We ran HSE06+D3(BJ) on C10H10Cl4N2Zn (space group P2_1/c, No. 14) (remark: doubtful: the cell isn't fully relaxed) and found that its cell volume per atom is 12.3 Å3/atom. Experimentally, it has a volume of 12.59 Å³/atom (173 K, diffraction).
We ran r²SCAN on Ta4RhSn (space group I422, No. 97) and found that its formation energy is -0.02 eV atom⁻¹.
We ran optPBE-vdW on RhAlCu2 (space group Pmm2, No. 25) (-2% biaxial strain parallel to (001)) and found that its calculated VBM–CBM gap is 0.00 eV.
When LiIrPb2O6 (space group R3, No. 146) is calculated with HSE06 (remark: without LO-TO splitting), the highest optical phonon frequency at Γ is 559 cm-1.
When InAsS4 (space group I-4, No. 82) is calculated with SCAN+rVV10, the calculated VBM–CBM gap is 2.10 eV.
When Au2Sn (space group Fm-3m) is calculated with PET-OMat-S (machine-learned potential), the cell volume per atom is 22.9 Å3/atom.
We ran HSE06 on LaB2C (space group R-3m, No. 166) and found that its calculated VBM–CBM gap is 0.00 eV.
When TaRuFeIn (space group F-43m, No. 216) (same cell size and shape as TaRuFeAl) is calculated with N12, the elastic stiffness coefficient c44 is 154.3 GPa, the maximum atom-resolved spin moment is 0.000 Bohr magnetons, the polycrystalline Poisson's ratio ν (Hill average) is 0.315, the vL (polycrystal) is 6.205 km/s, the speed of sound (shear waves, polycrystal) is 3.226 km/s and the Debye temperature ΘD from the average sound velocity is 451.7 K.
When PuSi3 (space group P4/mmm, No. 123) is calculated with GGA-PBEsol, the elastic stiffness coefficient c33 is 215.1 GPa, the elastic stiffness coefficient c44 is 107.7 GPa, the highest Γ-point phonon frequency of the simulation cell is 314.2 cm-1, the maximum atom-resolved spin moment is 4.088 Bohr magnetons, the polycrystalline Poisson's ratio ν (Hill average) is 0.180 and the vL (polycrystal) is 5.280 km/s.
When Ca2GaNbO6 (space group I4/m, No. 87) is calculated with r²SCAN, the formation energy is -2.99 eV atom⁻¹.
We ran PET-OMat-S (machine-learned potential) on InGaSb2 (space group P4/mmm) (+2% uniaxial strain along [110]) and found that its cell volume per atom is 27.1 Å3/atom.
We ran r²SCAN on Sr4SO3 (space group P-43m, No. 215) and found that its effective mass of electrons is 0.43 m₀.
When SnC2N2Se2 (space group P-1) (at 3 GPa) is calculated with HSE06, the calculated minimum direct band gap is 2.788 eV.
We ran r²SCAN on sodium uranate(V) (space group Pm-3m, No. 221) and found that its effective mass of electrons is 1.31 m₀.
We ran LDA on K2TiN2 (space group P-3m1, No. 164) and found that its formation energy is -0.76 eV atom⁻¹.
When W4Cr9 (space group R-3m, No. 166) (-0.8% biaxial strain parallel to (0001)) is calculated with MACE-MPA-0 (machine-learned potential), the E_strained − E_unstrained is 1.926 meV per atom and the ⟨σ∥⟩ (tension positive) is -3.013 GPa.
We ran optPBE-vdW on Sr2ZrAu3Sb4 (space group P-4m2) (remark: without LO-TO splitting) and found that its highest optical phonon frequency at Γ is 191 cm-1.
When LaCu3O4 (space group Pm-3n, No. 223) (P = 8 GPa) is calculated with GGA-PBEsol, the D(E) averaged from about 0.4 eV below to about 0.4 eV above EF is 0.388 states/eV per atom.
We ran HSE06 on MgCd3Te4 (space group Fmm2, No. 42) and found that its calculated VBM–CBM gap is 1.94 eV.
We ran mTASK on CsAgCdTe2 (space group I-4m2, No. 119) (remark: doubtful) and found that its mh* (harmonic average over directions) is 0.668 m₀.
When AuCu2GaTe4 (space group Pmm2, No. 25) is calculated with r²SCAN, the cell volume per atom is 27.3 Å3/atom.
We ran GGA-PBEsol on MgSn2HgSe4 (space group Imma, No. 74) (Imma configuration, 62% heteroatomic pairs) and found that its cell volume per atom is 24.1 Å3/atom.
When TiSnPtTe6 (space group Cm, No. 8) is calculated with HSE06, the calculated VBM–CBM gap is 0.29 eV.
When C2H2BClF3N (space group P-1, No. 2) (P = 1 GPa) is calculated with rVV10, the cell volume per atom is 11.5 Å3/atom. Experiment gives C2H2BClF3N (P-1) at ambient pressure a volume of 12.98 Å³/atom (173 K, diffraction).
When PtSnMoS6 (space group P3m1, No. 156) is calculated with rev-vdW-DF2, the formation energy is -0.52 eV atom⁻¹.
We ran GGA-PBEsol on MoWAl6 (space group C2/m, No. 12) and found that its cell volume per atom is 14.9 Å3/atom.
When strontium metatantalate (space group C2/m, No. 12) (+1.5% biaxial strain parallel to (100)) is calculated with PBE0, the calculated VBM–CBM gap is 6.43 eV. When unstrained SrTa2O6 (orthorhombic, Pnma) is measured, the band gap is 4.4 eV.
We ran r²SCAN on Pb2ZrTiN4 (space group P4mm, No. 99) and found that its crystallographic density Dx is 8.200 g cm⁻³, its mean NN distance is 2.086 Å, its lattice parameter along the a axis is 3.970 Å, its lattice parameter c is 7.830 Å and its average first-shell bond length around the Pb site is 3.025 Å.
We ran SOGGA on NiPd7B4 (space group Cm, No. 8) (-2.4% axial strain in the [001] direction) and found that its D(E) averaged from about 0.4 eV below to about 0.4 eV above EF is 0.294 states/eV per atom.
We ran r2SCAN+rVV10 on sodium bismuth disulfide (space group I4_1/amd, No. 141) and found that its structural energy difference relative to the R-3m form is 21.97 meV per atom.
When Sr2CuPd3P4 (space group P-4m2, No. 115) (+3% biaxial strain parallel to (001)) is calculated with MS1, the calculated VBM–CBM gap is 0.00 eV.
We ran PBEsol+DMFT on Sc5Co4Si (space group P4/mmm) and found that its maximum long-time d-shell magnetic moment in the paramagnetic phase is 0.332 Bohr magnetons, its instantaneous d-shell moment (maximum over sites) is 1.447 Bohr magnetons and its ratio of the quasiparticle effective mass to the band mass is 1.554.